| formula | space group | case | lab value | functional | remark | result |
|---|---|---|---|---|---|---|
| Cu7Sn3 | C2/m, #12 | - | - | r2SCAN | - | formation energy from the elements 0.13 eV per atom |
| Na2YAsO4 | P2/m, #10 | - | - | HSE06 | - | theoretical direct gap Eg,dir 2.959 eV; median photon energy of the optical transitions 7.362 eV |
| alpha-WSnO4 | - | +3.6% shear strain between [010] and [001] | unstrained WSnO4 (α, orthorhombic, Pnna): band gap = 1.7 eV | vdW-DF-C09 | - | theoretical E_gap 1.43 eV |
| Li3NpO4 | Fmmm | - | - | HSE06 | - | net magnetization 0.25 μB per atom |
| NiAs-type MgS | - | - | - | r2SCAN | - | theoretical direct gap Eg,dir 4.437 eV |
| Mg5HgS4Se2 | P3m1, #156 | - | - | LAK | - | direction-averaged hole mass mh (harmonic mean) 0.551 m₀; median photon energy of the optical transitions 7.170 eV |
| In4Ga2AlAs7 | C2, #5 | +1.6% biaxial strain in the (001) plane, other dimensions held | - | PBEsol | - | strain energy Es 5.146 meV per atom; average of the two in-plane principal stresses (tension taken as positive) 2.089 GPa |
| CsHg2GaTe4 | I222, #23 | - | - | r2SCAN | doubtful | direction-averaged hole mass mh (harmonic mean) 0.913 m₀ |
| 2H-ScCuO2 | - | +0.75% uniaxial strain along [0001] | unstrained ScCuO2 (P63/mmc): volume = 12.78 Å³/atom (11 K, diffraction) | HSE06 | - | V/N 12.9 Å³ per atom |
| Sc2C3N6 | R-3c, #167 | at 5 GPa | - | HSE06 | - | V/N 12.7 Å³ per atom |
| gamma''-NbNi3 | I4/mmm, #139 | +1% uniaxial strain along [001] | unstrained NbNi3 (γ'' (body-centred tetragonal), I4/mmm): a = 3.624, c = 7.406 Å | r2SCAN | - | unit cell dimension a 3.593 angstrom; unit cell dimension c 7.492 angstrom; crystal density 9.236 g cm⁻³; ⟨dNN⟩ 2.541 angstrom; shortest Ni–neighbor distance in the first coordination shell 2.541 angstrom; longest Ni bond length in the first coordination shell 2.595 angstrom |
| CuV2S6 | C2/m, #12 | - | - | rev-vdW-DF2 | - | V/N 17.8 Å³ per atom |
| monoclinic Cu2SiS3 | - | at 10 GPa | - | r²SCAN0 | - | V/N 16.0 Å³ per atom |
| Cs2AgLaCl6 | Fm-3m, #225 | - | - | r2SCAN | - | theoretical E_gap 4.06 eV |
| Pb2SnZr3O9 | Cmmm, #65 | - | - | r2SCAN | - | crystal density 7.315 g cm⁻³; ⟨dNN⟩ 2.202 angstrom; unit cell dimension a 5.891 angstrom; lattice constant b 17.68 angstrom; unit cell dimension c 4.144 angstrom; Zr-site bond length averaged over the 6 nearest neighbours 2.083 angstrom |
| LaZnAl | P63mc, #186 | +1.12% shear strain between [11-20] and [1-100] | - | PET-OMat-S (machine-learned potential) | - | strain energy Es 0.334 meV per atom; σ_shear 0.396 GPa |
| Ni7Co | R-3m, #166 | - | - | AM05 | - | theoretical E_gap 0.00 eV |
| seifertite (SiO2) | Pbcn, #60 | - | SiO2 (alpha-quartz, P3121): Debye temperature = 572 K (single crystal, 298 K, from elastic constants) | r2SCAN | - | θD^el 1233 K |
| As2Se3 | Pnma | - | - | r²SCAN+rVV10 | - | direction-averaged hole mass mh (harmonic mean) 0.764 m₀ |
| CsKSb3 | Fmmm, #69 | - | - | PBE0 | doubtful | theoretical direct gap Eg,dir 0.874 eV |
| PtCoO2 | R-3m, #166 | +3% uniaxial strain along [0001], other dimensions held | - | PET-OMAD-S (machine-learned potential) | - | strain energy Es 16.58 meV per atom; tension-positive uniaxial stress 17.05 GPa |
| Ga2SbPAs2 | P3m1, #156 | on the lattice of Ga2AlPAs2 | - | r2SCAN | - | DOS within ~0.4 eV of EF 0.217 states/eV per atom |
| KCN | Cc | at 2 GPa | KCN (cubic, Fm-3m) at ambient pressure: refractive index = 1.41 (at 589 nm) | r2SCAN | - | lowest photon energy hν with α ≥ 10 μm⁻¹ 6.516 eV; reflectance at 589 nm 4.812 %; optical constant n at 589 nm 1.562; imaginary part of the refractive index at 589 nm 0.000; optical constant n at 193 nm 1.923; imaginary part of the refractive index at 193 nm 0.128 |
| VO | F-43m, #216 | - | - | WC | not the ground state; doubtful: it includes the strain energy of another functional's geometry | ΔE relative to R-3m 119.0 meV per atom |
| In4GaPSb4 | Imm2 | - | - | HSE06 | doubtful: it includes the strain energy of another functional's geometry | formation energy from the elements -0.22 eV per atom |
| LiYbMn2P2 | P-3m1 | - | - | LDA | not the ground state; doubtful: differences from other cells or methods may come from unequal k-meshes, smearings or other settings | formation energy from the elements -0.86 eV per atom |
| MnFe3B4 | C2/c, #15 | - | - | MS-B86bl | - | net magnetization 0.91 μB per atom |
| Zr2Sn2S5Se3 | P3m1 | at 2 GPa | - | HSE06+D3 | - | theoretical E_gap 1.18 eV |
| In4AlN3As2 | Cm, #8 | +1% uniaxial strain along [010] | - | HSE06 | - | DOS within ~0.2 eV of EF 0.041 states/eV per atom; strain energy Es 0.611 meV per atom; tension-positive uniaxial stress 1.161 GPa |
| LaY2Co4Ga2 | C2/m, #12 | +1.5% uniaxial strain along [001] | - | GAM | - | DOS within ~0.2 eV of EF 1.053 states/eV per atom; spin polarization near the Fermi level -37.71 %; largest local magnetic moment (spin contribution) 1.370 μ_B |
| Cs2TlCl5 | I4mm, #107 | +0.75% uniaxial strain along [110] | unstrained Cs2TlCl5 (Pnma): volume = 32.49 Å³/atom (diffraction) | HSE06 | - | V/N 38.7 Å³ per atom |
| BaGeTeO6 | P-6c2 | - | - | r2SCAN | - | V/N 14.6 Å³ per atom |